Experimentally, NZr (Fm-3m) has a plasma energy of 8.08 eV (film, Drude-Lorentz fit to a published dielectric function). At the GGA-PBEsol level, B1 NZr (pressurized to 8 GPa) shows a D(E) averaged from about 0.2 eV below to about 0.2 eV above EF of 0.315 states/eV per atom, an average band velocity magnitude at EF of 10.63 10⁵ m/s, a direction-averaged Drude plasma frequency of 9.112 eV and a mean ρ0 × λ over crystal directions of 6.455 10⁻¹⁶ Ω m².

According to r²SCAN, ZrWN in P3m1 has a stiffness matrix element C13 of 182.2 GPa, a stiffness matrix element C33 of 437.3 GPa, a stiffness matrix element C44 of 109.1 GPa, a direction-averaged Drude plasma frequency of 5.064 eV, an ab-plane unscreened plasma frequency of 4.837 eV and a c-axis Drude plasma frequency of 5.489 eV.